{"compound": "Rb2MgH4(001)", "space_group": "Pnma", "method": "r2SCAN meta-GGA", "ionization potential [eV]": 4.4}
{"compound": "BiO2", "space_group": "C2/c", "method": "r2SCAN meta-GGA", "ΔHf [eV atom⁻¹]": -1.1}
{"compound": "CaBi2O6", "space_group": "P321", "method": "r2SCAN meta-GGA", "ΔHf [eV atom⁻¹]": -1.5}
{"compound": "MgPt2Sn3", "space_group": "I-42d", "system": "(110) surface", "method": "DFT (PBEsol)", "electron work function [eV]": 4.4}
{"compound": "ordered Hf0.75Zr0.25O2(001)", "space_group": "I-42m", "system": "slab: large", "method": "the study of adsorption in HSE06 (starting from r2SCAN's structures)", "remark": "on one of two sides that nearly tie", "HSE06-calculated fluorine adsorption energy ΔE_F [eV]": 1.40}
{"compound": "Sc4MgRu6As6", "space_group": "Im-3m", "method": "r2SCAN meta-GGA", "volume per atom [Å3/atom]": 16}
{"compound": "K2HfTe3(010)", "space_group": "C2/m", "method": "r2SCAN+rVV10", "specific surface energy [J/m^2]": 0.4}
{"compound": "BaSc8As5Se5", "space_group": "P2/m", "method": "r2SCAN meta-GGA", "surface energy of the most stable facet and termination [J/m^2]": 0.49, "work function of the most stable termination of the lowest-energy surface [eV]": 0.92}
{"compound": "ZnV2O6", "space_group": "C2/m", "experiment": "ZnV2O6 (C2): volume = 11.07 Å³/atom (diffraction)", "method": "HSEsol", "volume per atom [Å3/atom]": 12}
{"compound": "Co2Zn", "space_group": "P21/m", "system": "(001) surface, slab: large", "method": "r2SCAN meta-GGA", "r²SCAN ΔE_ads(O) [eV]": 0.20}
{"compound": "MnTaO2N", "space_group": "Cc", "method": "HSE06 hybrid DFT", "calculated smallest direct band-gap energy Eg,dir [eV]": 2.81}
{"compound": "ErCuO2", "space_group": "P6_3/mmc", "method": "HSE06 hybrid DFT", "volume per atom [Å3/atom]": 15}